| Formula | Space group | System | Functional | Remark | Volume per atom [Å³ per atom] | observed |
|---|---|---|---|---|---|---|
| VPtSe4 | C2/m | -0.8% biaxial strain in the (100) plane | PBE+D3(BJ) | - | 19.8 | - |
| SiPCl | #1 | -1.6% uniaxial deformation along [001] | PBE+D3(BJ) | doubtful: it relaxed to a cell whose proportions differ from the given one's by over 8% | 25.2 | - |
| WO₃ | #221 | -3% uniaxial deformation along [110] | GGA-PBEsol | - | 13.6 | unstrained WO3 (P21/c): volume = 13.22 Å³/atom (diffraction) |
| WSSe | #164 | +2.4% uniaxial deformation along [1-100] | PBE+D3(BJ) | - | 18.9 | - |
| WSe3 | Cmcm | - | LDA | - | 30.1 | - |
| Cs₃BiSbBr₉ | #156 | - | r²SCAN+D3(BJ) | - | 37.7 | - |
| LiNbO2 | P63/mmc | +1% biaxial strain in the (0001) plane | WC | - | 9.7 | unstrained LiNbO2 (P63/mmc): volume = 9.66 Å³/atom (diffraction) |
| Ga₂S₃ | #148 | - | r²SCAN | - | 18.7 | Ga2S3 (Cc): volume = 21.34 Å³/atom (294 K, diffraction) |
| hcp Cu | - | (0001) plane strained biaxially by -1.6% | PBE+D3(BJ) | - | 11.1 | unstrained Cu (Fm-3m): volume = 11.58 Å³/atom (diffraction) |
| GaAlO₃ | #155 | (10-10) plane strained biaxially by -1.2% | PBE+SOC | - | 9.3 | - |
| Ag₂CuAl | #156 | -0.8% uniaxial deformation along [11-20] | EAM (force field) | - | 15.8 | - |
| CuSb4AlTe8 | C2/m | - | LDA | - | 28.0 | - |
| NiO | #225 | (001) plane strained biaxially by +1.2% | rigid-ion Morse (force field) | not the ground state | 9.3 | unstrained NiO (Fm-3m): volume = 9.11 Å³/atom (diffraction) |
| V₂CoNiSi₈ | #160 | (0001) plane strained biaxially by +2% | PET-MAD-S 1.6 (machine-learned potential) | - | 14.2 | - |
| Zr₃Cu₂Zn | #227 | - | GGA-PBEsol | - | 16.8 | - |
| Fe₂AlB₂ MAB phase | - | - | SevenNet-l3i5 (machine-learned potential) | - | 9.2 | volume = 9.28 Å³/atom (diffraction) |